Computed values

According to GW (G₀W₀@PBE), rhombohedral O1 Se1 Sr2 (space group R-3m) has a theoretical band gap of 3.5 eV.

At the PET-MAD-S 1.6 (machine-learned potential) level, hexagonal Mo1 N3 W2 (space group P-6m2) (under biaxial strain of +1% in the (0001) plane) (remark: without LO-TO splitting) shows an ω_max(Γ) of 493 cm⁻¹.

At the AM05 level, Cu (space group Fm-3m) shows a bulk modulus K of 172 GPa. As measured, it has a bulk modulus of 137.8 GPa.

At the DFT (LDA) level, tetragonal La1 Mg1 O4 Y1 (space group I4mm) shows an average volume per atom of 12 Å3/atom.

At the LAK level, tetragonal ordered Mg0.5Zn0.5Se (space group P-4m2) (under biaxial strain of -0.5% in the (100) plane) shows an average volume per atom of 25 Å3/atom.

At the rev-vdW-DF2 level, tetragonal Mn1 N2 Pb2 (space group I4/mmm) shows a ΔEf of 0.5 eV atom⁻¹.

At the PET-OMAD-S (machine-learned potential) level, NiAs-type PdSb (pressurized to 4 GPa) shows an average volume per atom of 20 Å3/atom. Experimentally, PdSb (P63/mmc) at ambient pressure has a volume of 20.10 Å³/atom (diffraction).

According to optB86b-vdW, a sheet of InGaSe2 (+0.75% biaxial strain in its plane) has an E_strained − E_unstrained of 0.810 meV atom⁻¹ and an average in-plane stress σ2D (+ tensile, − compressive) of 0.557 N/m.